{"formula": "Au₂O(SeO₃)₂", "sg": "Pba2", "xc": "DFT-HSE06", "computed least direct gap [eV]": 3.00}
{"formula": "SrNdAlO4", "sg": "I4mm", "xc": "DFT-HSE06", "remark": "4f levels left out", "computed least direct gap [eV]": 5.00}
{"formula": "Ti₃Ru₄Si", "sg": "P4/mmm", "xc": "DFT-r2SCAN", "magnetic moment [μB per atom]": 0.00}
{"formula": "MnV₂O₅", "sg": "Cmcm", "case": "start: r²SCAN", "xc": "spin-polarised G₀W₀@r2SCAN (with r2SCAN+U's spin-orbit coupling added)", "band gap by G0W0 from r2SCAN with spin-orbit coupling [eV]": 2.90, "splitting of the conduction edge between the spins by G0W0 from r2SCAN with spin-orbit coupling [eV]": 0.00, "margin from the conduction edge up to the lowest empty d level by G0W0 from r2SCAN with spin-orbit coupling [eV]": 0.00}
{"formula": "TiSe₃", "sg": "P2₁/m", "xc": "rev-vdW-DF2", "density [g/cm³]": 5.55, "energy above competing phases [meV/atom]": 8, "states at Fermi level [per eV per atom]": 0.25}
{"formula": "NdGaO3", "sg": "Pnma", "xc": "r2SCANh", "remark": "4f levels left out", "computed least direct gap [eV]": 5.67, "experiment": "smallest direct gap = 6.29 eV (generalized ellipsometry)"}
{"formula": "CsZnPO₄", "sg": "Pnma", "xc": "DFT-HSE06", "computed least direct gap [eV]": 6.11}
{"formula": "Li₃Cd", "sg": "I4/mmm", "xc": "DFT-r2SCAN", "resistivity at 300 K of a square wire 8 nm wide in r2SCAN, with any correction for spin-orbit coupling [μΩ cm]": 21.5, "Drude lifetime of the electrons at 300 K in r2SCAN, with any correction for spin-orbit coupling [fs]": 8.8, "phonon-limited resistivity at 77 K by Ziman's formula in r2SCAN, with any correction for spin-orbit coupling [μΩ cm]": 1.89, "plasma energy in r2SCAN, with any correction for spin-orbit coupling [eV]": 6.91, "rise of the phonon-limited resistivity with temperature at 300 K in r2SCAN, with any correction for spin-orbit coupling [% per K]": 0.370, "ratio of the highest to the lowest resistivity by direction": 1.04}
{"formula": "SrCd2O3", "sg": "Immm", "case": "(103) surface", "xc": "DFT-r2SCAN", "surface energy [J/m²]": 0.66}
{"formula": "Ga₂Te₂Se", "sg": "Cc", "xc": "DFT-HSE06", "computed least direct gap [eV]": 2.05, "experiment": "Ga2Te2Se (defect zincblende, vacancies without long-range order, F-43m): band gap = 1.27 eV (optical transmission and reflectance)"}
{"formula": "NaInW₂O₈", "sg": "P2/c", "case": "gap: HSE06, wavelength: 589, thickness: 500", "xc": "r2SCAN with independent particles and HSE06's gap, at long wavelengths", "long-wave refractive index by independent particles": 2.05, "long-wave birefringence by independent particles": 0.060}
{"formula": "DyGa₃", "sg": "Pm3̄m", "xc": "DFT-r2SCAN", "phonon-limited resistivity at 300 K along the best direction in r2SCAN, with any correction for spin-orbit coupling [μΩ cm]": 15.64}
{"formula": "Rb₂PbO₃", "sg": "Cmc2₁", "xc": "r2SCANh", "computed least direct gap [eV]": 2.69, "computed band gap with spin-orbit coupling [eV]": 2.67, "density [g/cm³]": 5.83, "energy above competing phases [meV/atom]": -43, "experiment": "Rb2PbO3 (Pnma): density = 5.84 g/cm³ (single crystal, X-ray density, X-ray diffraction)"}
{"formula": "Ni₅SbTe₂", "sg": "I4/mmm", "xc": "r2SCAN+rVV10", "volume [Å³ per atom]": 16.9}
{"formula": "LiNd4AgO8", "sg": "Cmmm", "xc": "DFT-r2SCAN", "remark": "4f moments left out", "magnetic moment [μB per atom]": 0.00}
{"formula": "La3Hg13", "sg": "Amm2", "case": "wavelength: 350, thickness: 10", "xc": "DFT-PBEsol", "least plasma energy over polarisations [eV]": 3.06, "ratio of the second-greatest to the greatest of the three principal plasma energies": 0.92, "reflectance at 350 nm [%]": 57, "plasmonic quality −ε1/ε2 at 350 nm": 0.66, "lightness L*": 82, "redness a*": 3}